DFT results

According to PW91, the barium antimonide Ba₂Sb in No. 139 has a volume of 43.0 Å³/atom. According to DFT (PBEsol), the Cu-Al compound CuAl in No. 221 has a volume of 12.9 Å³/atom. Experiment gives CuAl (C2/m) a volume of 14.03 Å³/atom (diffraction). At the PET-OMat-S+D3(BJ) (machine-learned potential) level, Ga₄AlPAs₄ in No. 8 (+1.5% equibiaxial strain in (001)) shows a volume of 22.7 Å³/atom. According to SevenNet-0 (machine-learned potential), the gallium aluminum arsenide Ga₅AlAs₆ in No. 8 (uniaxial [001] strain of -0.8%) has a volume of 23.7 Å³/atom.